Simulation summary

TiPt6Ga [P4/mmm] by r²SCAN → average volume per atom 15 Å³/atom
MgBa2SeO6 [Fm-3m, no. 225] by SevenNet-l3i5 (machine-learned potential) → average volume per atom 13 Å³/atom
barium palladium phosphide (BaPdP) [P-6m2, no. 187] by PET-MAD-S 1.6 (machine-learned potential) → average volume per atom 24 Å³/atom
Ta2CuPtPd12 [I4/mmm] by PET-OMAD-S (machine-learned potential) → average volume per atom 15 Å³/atom
titanium fluoride (TiF) [R-3m, no. 166] by rVV10 → average volume per atom 13 Å³/atom
intermetallic TiMnPdCd [Pmmm, no. 47] by PET-OMat-S (machine-learned potential) → average volume per atom 16 Å³/atom
ordered MoS1.4Se0.2Te0.4 [Cm, no. 8] by rVV10 → average volume per atom 20 Å³/atom
intermetallic CoPt4Cu7 [P2/m, no. 10] by GGA-PBEsol → average volume per atom 13 Å³/atom
Ga2Al3P3Sb2 [Imm2] by PET-OMat-S (machine-learned potential) → average volume per atom 24 Å³/atom
ordered Mg0.5Cd1.5Pt3Si [R3m, no. 160] by r²SCAN → average volume per atom 17 Å³/atom
InSbGeTe4 [R3m, no. 160] by r2SCAN+rVV10 → average volume per atom 30 Å³/atom
ordered AlTa0.5Nb0.5O4 [P2, no. 3] by GGA-PBEsol → average volume per atom 10 Å³/atom
intermetallic Mo6CuPt [Pm-3, no. 200] by HSE → average volume per atom 15 Å³/atom
orthorhombic Np by LDA+SOC → average volume per atom 18 Å³/atom; vs measured: volume = 19.22 Å³/atom (diffraction)
VMo6 [C2/m] by r²SCAN → average volume per atom 15 Å³/atom
intermetallic LaPt4In [F-43m, no. 216] by r²SCAN → average volume per atom 19 Å³/atom